Computed values

formula & symmetry & case & experimental value & functional & result \\
\hline
orthorhombic lithium manganese phosphate & Pnma & - & volume 10.81 Å³/atom (diffraction) & MACE-MPA-0 (machine-learned potential) & V/N 11 Å³ per atom \\
tetragonal Co$_4$Fe$_5$Pd & P4/mmm & +1% biaxial strain parallel to (001) & - & DFT-PBE & maximum atom-resolved spin moment 2.898 μB; energy relative to the unstrained structure 1.169 meV per atom; mean in-plane stress (negative in compression) 1.597 GPa \\
orthorhombic GeHf$_3$O$_8$ & Cmmm & pressure: 12 GPa & - & DFT-r2SCAN & conduction-band effective mass 0.73 m0 \\
orthorhombic Co$_3$NiRuSi$_{10}$ & Imm2 & +2% biaxial strain parallel to (001) & - & DFT-r2SCAN & maximum first-shell Co–neighbour separation r$_{max}$ 2.336 angstrom; lattice strain perpendicular to the (001) planes -2.252 % \\
monoclinic F$_8$SrV$_2$ & C2/m & - & - & PBE+U & maximum atom-resolved spin moment 1.920 μB \\
tetragonal CuLuSSe & I4$_1$md & - & - & DFT-r2SCAN & conduction-band effective mass 0.92 m0 \\
K2TaNbO6 & R3m & +0.75% biaxial strain in the (0001) plane & - & DFT-PBE & V/N 13 Å³ per atom \\
tetragonal AgCuNi & I4mm & pressure: 3 GPa & - & r2SCAN+rVV10 & electronic DOS in a window of about ±0.2 eV centered on the Fermi energy 0.582 states/eV per atom; average band velocity magnitude at E$_F$ 4.779 10⁵ m/s \\
tetragonal AsCo$_2$LuTb$_4$ & I4/mcm & - & - & DFT-PBE & V/N 23 Å³ per atom \\
cubic SiSn & Pm$\bar{3}$m & - & - & r2SCAN+rVV10 & calculated E$_g$ 0.0 eV \\
monoclinic Al$_2$TaTi & C2/m & - & - & MACE-MPA-0 (machine-learned potential) & ΔE$_f$ -0.3 eV atom⁻¹ \\
tetragonal Al$_6$AsP$_5$ & P$\bar{4}$m2 & - & - & r2SCAN+D3(BJ) & calculated E$_g$ 1.8 eV \\
WMoSe4 & - & sheet, +0.5% biaxial strain in its plane & - & GLLB-SC & direction-averaged hole mass m$_h$ (harmonic mean) 0.519 m0 \\
monoclinic Ba$_2$CrO$_9$P$_2$ & P2$_1$/m & - & - & PBE+U & ΔE$_f$ -3.0 eV atom⁻¹ \\
orthorhombic EuTb$_2$Zn$_{11}$ & Immm & - & - & PBE+U & ΔE$_f$ -0.3 eV atom⁻¹ \\
tetragonal HfO$_{10}$Zr$_4$ & I4/m & +0.5% biaxial strain parallel to (100) & - & DFT (LDA) & calculated E$_g$ 3.2 eV \\